According to r2SCAN, Ho2Pd2Cd (space group P4/mbm) (remark: 4f levels left out) has a calculated band gap of 0.00 eV.
According to r2SCAN, MgHg3In2 (space group P-6m2) has an average volume per atom of 24.3 Å³ per atom.
At the r²SCAN+rVV10 level, AgCa2YSe4 (space group I4/mmm) shows a ρ_calc of 4.96 g/cm³, a decomposition energy (negative if stable) of 23 meV per atom and a cohesion energy of 4.70 eV atom⁻¹.
According to r2SCAN, K7Gd4Cu4Mo8O40 (space group P1) (remark: the magnetic order is undecided) has a net magnetic moment μ of 0.45 μB/atom.
At the r²SCAN+U, with Eu²⁺ and U = 5 eV level, Eu2BiAs (space group P6_3/mmc) shows a lowest-lying empty 4f level position calculated with r2SCAN + Hubbard U of 9.5 eV and a r2SCAN+U energy of the highest occupied 4f state of -0.8 eV.
At the r2SCAN level, CuHgSi3As5 (space group P1) shows a ρ_calc of 5.49 g/cm³, a decomposition energy (negative if stable) of 31 meV per atom and a cohesion energy of 3.34 eV atom⁻¹.
According to r2SCAN, K2BaI4 (space group Fd-3m) has a net magnetic moment μ of 0.00 μB/atom.
At the r²SCAN+rVV10 level, Bi2Te3 (space group C2/m) shows an average volume per atom of 34.6 Å³ per atom. When Bi2Te3 (R-3m) is measured, the volume is 33.87 Å³/atom (diffraction).
At the r²SCAN+rVV10 level, Ta8CoTe (space group C2/m) shows an average volume per atom of 18.7 Å³ per atom.
At the r²SCAN+rVV10 level, PbScF5 (space group P4/nmm) shows a ρ_calc of 6.31 g/cm³, a decomposition energy (negative if stable) of 44 meV per atom and a cohesion energy of 5.21 eV atom⁻¹.
At the PBE level, HfNb2O7 (space group R-3m) shows a net magnetic moment μ of 0.00 μB/atom.
At the PBE level, K3VO4 (space group I-42m) (spin-unpolarized) shows a calculated smallest valence-to-conduction band separation at the same k-point of 3.82 eV.